Computed values

With r²SCAN+D3(BJ), we obtain for RuO4 (space group C2/c) (-1% biaxial strain in the (001) plane) a strain energy of 0.647 meV/atom and an average of the two in-plane principal stresses (tension taken as positive) of -0.385 GPa. Experimentally, Na2AuBi (Cmcm) has a = 9.447 Å (single crystal, single-crystal X-ray diffraction, on the paper's own axes). With GGA-PBEsol, we obtain for Na2AuBi (space group Cmcm, #63) a unit-cell parameter a of 9.457 Å, a unit-cell parameter b of 7.588 Å, a c of 5.825 Å, a density ρ of 7.182 g/cm³ and a mean NN distance of 2.978 Å. Calculations on VCo2 (space group Fd-3m, #227) with MACE-MPA-0 (machine-learned potential) yield a formation energy of 0.0 eV atom⁻¹. Calculations on GeSe2 (space group I-42d, #122) with HSE06 yield a volume per atom of 29 Å³ per atom.